r2SCAN gives PbSi5Ge4C2 [Cm, #8] an a-axis lattice constant of 16.42 Å, a lattice parameter b of 3.734 Å, a unit-cell edge length c of 7.486 Å, a ρ of 4.911 g/cm3, a mean distance to the closest neighbouring atom of 2.139 Å and a lattice angle β of the conventional cell of 102.6 deg.

PBE gives FeMnSe2 [P-3m1, #164] (uniaxially strained by -2.4% along [0001]) an a-axis lattice constant of 3.835 Å, a unit-cell edge length c of 5.168 Å, a ρ of 6.778 g/cm3, a mean distance to the closest neighbouring atom of 2.511 Å, a minimum first-shell coordination distance d_min of Mn of 2.584 Å and a first-shell Mn bond distance (max.) of 2.649 Å.

PBEsol predicts that NiCo3Si8 [C2/m, #12] has an a-axis lattice constant of 12.48 Å, a lattice parameter b of 3.764 Å, a unit-cell edge length c of 6.519 Å, a ρ of 5.070 g/cm3, a mean distance to the closest neighbouring atom of 2.294 Å and a lattice angle β of the conventional cell of 100.1 deg.

PBE predicts that LiNbO3-type FeTiO3 (uniaxially strained by +0.8% along [0001]) has an a-axis lattice constant of 5.101 Å, a unit-cell edge length c of 13.93 Å, a ρ of 4.814 g/cm3, a mean distance to the closest neighbouring atom of 1.941 Å, a minimum first-shell coordination distance d_min of Fe of 2.055 Å and a first-shell Fe bond distance (max.) of 2.121 Å. In the lab, unstrained FeTiO3 (R3c) shows a = 5.123, c = 13.76 Å (powder diffraction). In the lab, unstrained FeTiO3 (wangdaodeite (LiNbO3 type), R3c) shows a density of 4.9 g/cm³.

r2SCAN gives ordered TiSi0.75Ge0.25 [Fmmm, #69] an a-axis lattice constant of 7.290 Å, a lattice parameter b of 7.585 Å, a unit-cell edge length c of 8.594 Å, a ρ of 4.869 g/cm3 and a mean distance to the closest neighbouring atom of 2.630 Å.

PBEsol gives Si3Ge2Sn [P3m1, #156] (uniaxially strained by +1.5% along [1-100]) an a-axis lattice constant of 4.070 Å, a unit-cell edge length c of 19.72 Å, a ρ of 4.129 g/cm3, a mean distance to the closest neighbouring atom of 2.433 Å, a minimum first-shell coordination distance d_min of Ge of 2.396 Å and a first-shell Ge bond distance (max.) of 2.643 Å.

LDA gives WC [P63mc, #186] an a-axis lattice constant of 3.525 Å, a unit-cell edge length c of 8.588 Å, a ρ of 14.08 g/cm3, a mean distance to the closest neighbouring atom of 2.038 Å, a minimum first-shell coordination distance d_min of C of 2.035 Å and a first-shell C bond distance (max.) of 2.170 Å. When WC (P-6m2) is measured, the density is 15.7 g/cm³ (pore-free).

r2SCAN gives Sn5Na [P-421m, #113] an a-axis lattice constant of 6.355 Å, a unit-cell edge length c of 8.895 Å, a ρ of 5.700 g/cm3 and a mean distance to the closest neighbouring atom of 2.909 Å. In the lab, it shows a = 6.285, c = 8.794 Å.

PBEsol gives Re3N [P-6m2, #187] (+3% (11-20) biaxial strain) an a-axis lattice constant of 2.857 Å, a unit-cell edge length c of 7.321 Å, a ρ of 18.86 g/cm3, a mean distance to the closest neighbouring atom of 2.311 Å, a minimum first-shell coordination distance d_min of N of 2.169 Å and a first-shell N bond distance (max.) of 2.205 Å. As measured, unstrained Re3N (P-6m2) has a = 2.811, c = 7.154 Å.

PBEsol gives cubic BaSnO3 [Pm-3m] (-1% biaxial strain in the (111) plane) an a-axis lattice constant of 4.105 Å, a ρ of 7.302 g/cm3, a mean distance to the closest neighbouring atom of 2.219 Å, a minimum first-shell coordination distance d_min of Sn of 2.052 Å, a first-shell Sn bond distance (max.) of 2.052 Å and an εzz (z normal to the (111) plane) of 0.638 %. As measured, unstrained BaSnO3 (Pm-3m) has a density of 7.238 g/cm³. As measured, unstrained BaSnO3 (cubic perovskite, Pm-3m) has a = 4.108 Å.

PBE+U predicts that MnRu2O4 [I41/amd] has an a-axis lattice constant of 6.482 Å and a unit-cell edge length c of 7.465 Å.

PBE+U gives CrGd3BeS7 [P63, #173] an a-axis lattice constant of 9.691 Å and a unit-cell edge length c of 6.042 Å.